First-principles data

1. CsTeF5 (space group Pnma): r²SCAN+rVV10 mean atomic volume 18.9 Å³/atom
2. Na3SF (space group Pnma): r²SCAN+rVV10 mean atomic volume 17.0 Å³/atom
3. CdC2O2N2H6I2 (space group P-1): r²SCAN+rVV10 mean atomic volume 15.0 Å³/atom
4. ZrSnO4 (space group Cmmm): HSE06 mean atomic volume 12.4 Å³/atom
5. Cu2Al2TeSe3 (space group C2): r²SCAN+rVV10 mean atomic volume 22.7 Å³/atom
6. CuAl7 (space group Fm-3m): r²SCAN mean atomic volume 15.3 Å³/atom
7. Tl2GeTeO6 (space group R3): r²SCAN+rVV10 mean atomic volume 16.4 Å³/atom
8. Ho2CuSi3 (space group Fmmm): r²SCAN mean atomic volume 18.3 Å³/atom
9. CaNb2O6 (space group Fm-3m): r²SCAN+rVV10 mean atomic volume 13.5 Å³/atom [experiment: CaNb2O6 (Pbcn): volume 12.41 Å³/atom (diffraction)]
10. LaNb7O12 (space group P2_1/c): HSE06 mean atomic volume 12.3 Å³/atom
11. BaCu8As4 (space group I4/m): r²SCAN mean atomic volume 16.4 Å³/atom [experiment: volume 16.69 Å³/atom (diffraction)]
12. PbSBr (space group C2/m): r²SCAN+rVV10 mean atomic volume 29.9 Å³/atom